Simulation summary

When Ti2WHfSi4 (Pm, #6) is calculated with BLYP, the density of states within about 0.2 eV of the Fermi energy is 0.569 states/eV per atom.
When LiFePO4 (R-3) (+4.5% biaxial strain in the (0001) plane, other dimensions held) is calculated with DFT (PBE) (remark: not the ground state), the magnetic moment per atom is 0.0 μB/atom. Measurements on unstrained LiFePO4 (orthorhombic olivine, Pnma) find a saturation moment per atom of 0.6286 μB (single crystal, in a saturating field, 5 K, pulsed-field magnetization).
When tetragonal HfO2 is calculated with DFT (LDA), the computed band-gap energy is 4.5 eV. When HfO2 (monoclinic, P21/c) is measured, the band gap is 6.0 eV (approximate).
We ran revPBE+D3 on GaAl2N3 (Cm) (Cm order with 44% unlike pairs) (remark: doubtful: it includes the strain energy of another functional's geometry) and found that its formation enthalpy is -1.0 eV/atom.
We ran SevenNet-l3i5 (machine-learned potential) on In2NAs (R3m) (-0.5% biaxial strain in the (11-20) plane) and found that its mean atomic volume is 22 A^3/atom.
We ran DFT (PBE) on Mo2W2TaC5 (P3m1, #156) (at p = 1.5 GPa) and found that its unit-cell edge length a is 2.937 Å, its cell length c is 14.23 Å, its ρ is 12.51 g/cm^3, its average distance from each atom to its closest neighbor is 2.198 Å, its shortest C–X distance (X in the first shell) is 2.175 Å and its maximum first-shell C–neighbour separation r_max is 2.268 Å.
When GdCo2SnGe (I4mm) is calculated with PET-OMat-S (machine-learned potential), the incompressibility is 97 GPa.
We ran DFT (LDA) on 3C-SiC (F-43m) (-1.2% uniaxial strain along [001]) and found that its total energy per atom referenced to zero strain is 1.540 meV per atom and its axial stress under uniaxial loading (tensile positive) is -3.861 GPa.
We ran DFT (PBE) on PbInO3 (Pm-3m) (remark: doubtful) and found that its density of states within about 0.4 eV of the Fermi energy is 0.725 states/eV per atom.
When Mg3Cd3S5Se (P3m1, #156) is calculated with DFT (LDA), the direction-averaged hole mass m_h (harmonic mean) is 0.487 m0.
We ran RPBE on Hf4CN3 (Pm-3m, #221) (at p = 7.5 GPa) and found that its incompressibility is 284 GPa.
When ordered Sn0.5Ge0.25Si0.25O2 (Cmm2, #35) (biaxially strained by +1.5% in the (010) plane) is calculated with rigid-ion Morse (force field), the mean atomic volume is 11 A^3/atom.
When AsInP2 (Cm, #8) is calculated with DFT (PBEsol), the formation enthalpy is 0.1 eV/atom.
We ran MACE-MPA-0 (machine-learned potential) on NiPtCoSi6 (P3m1, #156) and found that its formation enthalpy is -0.4 eV/atom.
We ran PET-OMAD-S+D3(BJ) (machine-learned potential) on HfLi8O6 (R-3, #148) and found that its mean atomic volume is 8 A^3/atom.
When NaAlH4 (I41/a) (-4.5% biaxial strain in the (001) plane, other dimensions held) is calculated with PET-OMAD-S (machine-learned potential), the total energy per atom referenced to zero strain is 9.113 meV per atom and the mean in-plane normal stress in the tension-positive convention is -3.279 GPa.
When coesite (SiO2) is calculated with DFT (PBEsol), the mean atomic volume is 12 A^3/atom. As measured, SiO2 (C2/c) has a volume of 11.38 Å³/atom (diffraction).
We ran PET-OMAD-S (machine-learned potential) on a nanosheet of GaSe (remark: without LO-TO splitting) and found that its highest Γ-point phonon frequency is 299 1/cm.
We ran DFT (r2SCAN) on trigonal Te (P3121, #152) (biaxially strained by -1% in the (0001) plane) and found that its direction-averaged hole mass m_h (harmonic mean) is 0.190 m0. When unstrained Te (P3121) is measured, the hole mass is 0.19 m_e (density-of-states).
When Hf2P (P-62m, #189) (lattice parameters set to Ti2P values) is calculated with AM05, the density of states within about 0.2 eV of the Fermi energy is 0.478 states/eV per atom.
We ran PET-OMAD-S (machine-learned potential) on WTaC2 (Pmm2, #25) and found that its mean atomic volume is 11 A^3/atom.
When NaCl-type GaN is calculated with WC, the Poisson's ratio (Hill) is 0.222, the aggregate compressional wave velocity V_P is 7.956 km/s, the polycrystalline transverse sound velocity is 4.756 km/s and the Debye characteristic temperature from elastic data is 736.5 K. As measured, GaN (P63mc) has a Poisson's ratio of 0.23 (biaxial strain, survey of literature data, x-ray lattice strain), a longitudinal speed of sound of 7.799 km/s (single crystal, average of measured single-crystal elastic constants) and a transverse speed of sound of 4.444 km/s (single crystal, average of measured single-crystal elastic constants). As measured, GaN (wurtzite, P63mc) has a Debye temperature of 600 K.
When ordered W0.5Mo0.5 (Cmme, #67) is calculated with DFT (LDA), the density of states within about 0.2 eV of the Fermi energy is 0.562 states/eV per atom and the avg. Fermi velocity v_F is 7.375 10⁵ m/s.
We ran LAK on InSc2YN4 (P2/m, #10) (+2.25% biaxial (001) strain at constant perpendicular cell length) and found that its total energy per atom referenced to zero strain is 17.73 meV per atom and its mean in-plane normal stress in the tension-positive convention is 9.758 GPa.
We ran PET-OMat-S (machine-learned potential) on ordered GeS0.5Te0.5 (Pm, #6) (biaxially strained by -0.8% in the (100) plane) and found that its total energy per atom referenced to zero strain is 0.474 meV per atom and its mean in-plane normal stress in the tension-positive convention is -0.325 GPa.
When GeTi2O6 (C2) is calculated with DFT (PBE), the mean atomic volume is 18 A^3/atom.
When HfSSe (P21/m) (+1.6% uniaxial strain along [001], other dimensions held) is calculated with SevenNet-l3i5+D3(BJ) (machine-learned potential), the total energy per atom referenced to zero strain is 2.012 meV per atom and the axial stress under uniaxial loading (tensile positive) is 1.739 GPa.
We ran HSE06@PBE on 2H-WSe2 (P63/mmc, #194) (-2.25% biaxial (0001) strain at constant perpendicular cell length) and found that its computed band-gap energy is 1.3 eV. In experiments on unstrained WSe2 (P63/mmc), the band gap is 1.2 eV (indirect).
When Sn2AuAg5 (Pmm2, #25) (lattice parameters set to Ag5CuSn2 values) is calculated with DFT (r2SCAN), the computed band-gap energy is 0.0 eV.
When MnCoSeTe (P3m1) (+1.5% uniaxial strain along [0001]) is calculated with PET-OMat-S (machine-learned potential), the mean atomic volume is 18 A^3/atom.
We ran mBJ on cubic perovskite CdCsCl3 and found that its computed direct band gap is 4.350 eV. Experiment gives CdCsCl3 (P63/mmc) an optical gap of 4.75 eV (optical absorption).
We ran DFT (PBEsol) on NiHfSi2 (Pmn21, #31) (biaxially strained by +1.5% in the (001) plane) and found that its mean atomic volume is 14 A^3/atom.